Calculated properties

When gamma′-Ni3Al (space group Pm-3m) is calculated with DFT-HSE06, the orientation-averaged shear modulus G is 88.5 GPa, the polycrystalline Young's modulus E is 229 GPa, the Poisson's ratio (polycrystalline average) is 0.291, the elastic stiffness c11 is 242 GPa, the elastic stiffness c12 is 152 GPa and the elastic stiffness c13 is 152 GPa. In the lab, it shows a shear modulus of 77 GPa (γ', polycrystalline average), a Young's modulus of 201 GPa (γ', polycrystalline average), a Poisson's ratio of 0.305 (cubic L12, ceramic, 300 K), a C11 of 230 GPa and a C12 of 149 GPa.
We ran HSE06+D3 on rhombohedral manganese bismuth telluride (Bi2MnTe4) (space group R-3m, no. 166) (remark: D3 may have made this false) and found that its orientation-averaged shear modulus G is 26.7 GPa, its polycrystalline Young's modulus E is 67.1 GPa, its Poisson's ratio (polycrystalline average) is 0.255, its elastic stiffness c11 is 86.5 GPa, its elastic stiffness c12 is 26.2 GPa and its elastic stiffness c13 is 31.7 GPa.
When tetragonal lutetium nickel borocarbide (LuNi2B2C) (space group I4/mmm, no. 139) is calculated with DFT-HSE06, the orientation-averaged shear modulus G is 76.5 GPa, the polycrystalline Young's modulus E is 203 GPa, the Poisson's ratio (polycrystalline average) is 0.329, the elastic stiffness c11 is 288 GPa, the elastic stiffness c12 is 158 GPa and the elastic stiffness c13 is 152 GPa. Experiment gives it a C11 of 293.9 GPa (77 K, ultrasonic phase method) and a C12 of 163.4 GPa (77 K, ultrasonic phase method).
When brucite MDH is calculated with DFT (LDA), the orientation-averaged shear modulus G is 51.1 GPa, the polycrystalline Young's modulus E is 124 GPa, the Poisson's ratio (polycrystalline average) is 0.214, the elastic stiffness c11 is 186 GPa, the elastic stiffness c12 is 54.4 GPa and the elastic stiffness c13 is 22.9 GPa. When it is measured, the shear modulus is 35.8 GPa (Brillouin elastic constants), the C11 is 156.7 GPa (brucite, trigonal, single crystal, 300 K, Brillouin scattering), the C12 is 44.4 GPa (brucite (CdI2-type, trigonal), single crystal, 300 K, Brillouin spectroscopy) and the C13 is 12 GPa (brucite, trigonal, single crystal, 300 K, Brillouin scattering).
We ran r2SCANh on beta-lithium metagallate and found that its orientation-averaged shear modulus G is 51.9 GPa, its polycrystalline Young's modulus E is 132 GPa, its Poisson's ratio (polycrystalline average) is 0.273, its elastic stiffness c11 is 186 GPa, its elastic stiffness c12 is 74.2 GPa and its elastic stiffness c13 is 57.6 GPa.
We ran r2SCAN0 on monoclinic zinc tungsten oxide and found that its orientation-averaged shear modulus G is 59.0 GPa, its polycrystalline Young's modulus E is 158 GPa, its Poisson's ratio (polycrystalline average) is 0.344, its elastic stiffness c11 is 259 GPa, its elastic stiffness c12 is 116 GPa and its elastic stiffness c13 is 132 GPa.
When orthorhombic BaV2O6·H2O (space group P212121, no. 19) is calculated with SCAN, the orientation-averaged shear modulus G is 18.0 GPa, the polycrystalline Young's modulus E is 46.0 GPa, the Poisson's ratio (polycrystalline average) is 0.279, the elastic stiffness c11 is 65.4 GPa, the elastic stiffness c12 is 31.3 GPa and the elastic stiffness c13 is 25.1 GPa.
We ran revPBE+D3 on gadolinium orthoaluminate perovskite and found that its orientation-averaged shear modulus G is 116 GPa, its polycrystalline Young's modulus E is 288 GPa, its Poisson's ratio (polycrystalline average) is 0.247, its elastic stiffness c11 is 288 GPa, its elastic stiffness c12 is 115 GPa and its elastic stiffness c13 is 116 GPa. As measured, it has a shear modulus of 120 GPa (perovskite, isotropic aggregate value).
We ran r2SCAN+rVV10 on alpha-titanium aluminium carbide 312 and found that its orientation-averaged shear modulus G is 140 GPa, its polycrystalline Young's modulus E is 331 GPa, its Poisson's ratio (polycrystalline average) is 0.178, its elastic stiffness c11 is 385 GPa, its elastic stiffness c12 is 81.2 GPa and its elastic stiffness c13 is 72.9 GPa. As measured, it has a shear modulus of 124 GPa (295 K, pulse-echo ultrasound), a Young's modulus of 297 GPa and a Poisson's ratio of 0.2.
We ran rev-vdW-DF2 on tetragonal tungsten monoboride and found that its orientation-averaged shear modulus G is 203 GPa, its polycrystalline Young's modulus E is 511 GPa, its Poisson's ratio (polycrystalline average) is 0.257, its elastic stiffness c11 is 564 GPa, its elastic stiffness c12 is 243 GPa and its elastic stiffness c13 is 238 GPa. As measured, WB (β, orthorhombic Bf CrB-type, Cmcm) has a Young's modulus of 608 GPa.
When corundum-type dititanium trioxide is calculated with r2SCAN+rVV10, the orientation-averaged shear modulus G is 96.9 GPa, the polycrystalline Young's modulus E is 256 GPa, the Poisson's ratio (polycrystalline average) is 0.320, the elastic stiffness c11 is 363 GPa, the elastic stiffness c12 is 166 GPa and the elastic stiffness c13 is 188 GPa. As measured, it has a shear modulus of 94.5 GPa and a Poisson's ratio of 0.303 (α-Al2O3 type, 300 K, Hill average of single-crystal constants, ultrasonic pulse).
We ran DFT-r2SCAN on tetragonal barium molybdate(VI) and found that its orientation-averaged shear modulus G is 25.7 GPa, its polycrystalline Young's modulus E is 67.9 GPa, its Poisson's ratio (polycrystalline average) is 0.321, its elastic stiffness c11 is 97.7 GPa, its elastic stiffness c12 is 56.3 GPa and its elastic stiffness c13 is 45.0 GPa.
When matlockite-type SrClF (space group P4/nmm) is calculated with r2SCAN+D3, the orientation-averaged shear modulus G is 29.0 GPa, the polycrystalline Young's modulus E is 74.4 GPa, the Poisson's ratio (polycrystalline average) is 0.281, the elastic stiffness c11 is 97.7 GPa, the elastic stiffness c12 is 30.1 GPa and the elastic stiffness c13 is 43.5 GPa. When SrClF (P4/nmm) is measured, the C11 is 93.8 GPa (ultrasonic and Brillouin scattering) and the C12 is 29.6 GPa (ultrasonic and Brillouin scattering).
When beta-Ga2O3 (space group C2/m) is calculated with r2SCANh, the orientation-averaged shear modulus G is 82.5 GPa, the polycrystalline Young's modulus E is 216 GPa, the Poisson's ratio (polycrystalline average) is 0.309, the elastic stiffness c11 is 254 GPa, the elastic stiffness c12 is 130 GPa and the elastic stiffness c13 is 143 GPa. In the lab, it shows a shear modulus of 79.9 GPa (single crystal, resonant ultrasound spectroscopy), a Young's modulus of 228 GPa (β, single crystal) and a Poisson's ratio of 0.295 (β, single crystal).
We ran DFT (LDA) on rock-salt LaTe (space group Fm-3m) and found that its orientation-averaged shear modulus G is 24.9 GPa, its polycrystalline Young's modulus E is 66.4 GPa, its Poisson's ratio (polycrystalline average) is 0.333, its elastic stiffness c11 is 173 GPa, its elastic stiffness c12 is 13.0 GPa and its elastic stiffness c13 is 13.0 GPa.
We ran r2SCAN+D3 on tetragonal yttrium nickel borocarbide (YNi2B2C) (space group I4/mmm, no. 139) and found that its orientation-averaged shear modulus G is 83.8 GPa, its polycrystalline Young's modulus E is 220 GPa, its Poisson's ratio (polycrystalline average) is 0.316, its elastic stiffness c11 is 308 GPa, its elastic stiffness c12 is 151 GPa and its elastic stiffness c13 is 148 GPa. In experiments on it, the C11 is 279.4 GPa (77 K, ultrasonic phase method), the C12 is 157 GPa (single crystal, 300 K, resonant ultrasound spectroscopy) and the C13 is 125 GPa (300 K, ultrasound).